Calculated properties

r2SCAN meta-GGA gives Al₉Cu₅S₂₀Ti (R-3m, #166) an atomic volume of 17.4 Å3/atom.

r2SCAN+rVV10 predicts that ClInS (P3m1, #156) has an atomic volume of 27.7 Å3/atom.

r2SCAN meta-GGA predicts that F₅RbTi (Imma, #74) has an atomic volume of 17.4 Å3/atom.

r2SCAN meta-GGA predicts that Au₂S₂Sn (P2₁/c, #14) has an atomic volume of 27.0 Å3/atom.

HSE06 hybrid DFT predicts that As₂ZnZr (P3m1, #156) has an atomic volume of 21.9 Å3/atom.

r2SCAN meta-GGA predicts that B₆MgTiZr (P6mm, #183) has an atomic volume of 9.5 Å3/atom.

r2SCAN+rVV10 gives SnO (P-43n) an atomic volume of 18.9 Å3/atom. When SnO (P4/nmm) is measured, the volume is 17.46 Å³/atom (diffraction).

GGA-PBEsol predicts that GaLi₂Nb₃O₁₀ (I-4m2, #119) has an atomic volume of 12.3 Å3/atom.

r2SCAN+U predicts that FeNbO₆Pb₂ (I4mm, #107) has an atomic volume of 13.5 Å3/atom.

rev-vdW-DF2 gives AuBiPb₃S₄Se (Cm, #8) an atomic volume of 26.9 Å3/atom.

r2SCAN meta-GGA predicts that LiPd2Ag2 (P63/mmc) has an atomic volume of 15.4 Å3/atom.

r2SCAN meta-GGA predicts that Cs₆H₆Sn₄₃ (R32, #155) has an atomic volume of 33.9 Å3/atom.

r2SCAN meta-GGA gives Ag₂LiO₃ (Pmmn, #59) an atomic volume of 11.8 Å3/atom.

r2SCAN meta-GGA predicts that ScOs2 (P63/mmc) has an atomic volume of 16.5 Å3/atom.

r2SCAN meta-GGA gives Mg₆Si₅Sr₃ (P6₃/m, #176) an atomic volume of 23.4 Å3/atom.

r2SCAN meta-GGA gives Dy6TmS8 (Fm-3m) an atomic volume of 22.1 Å3/atom.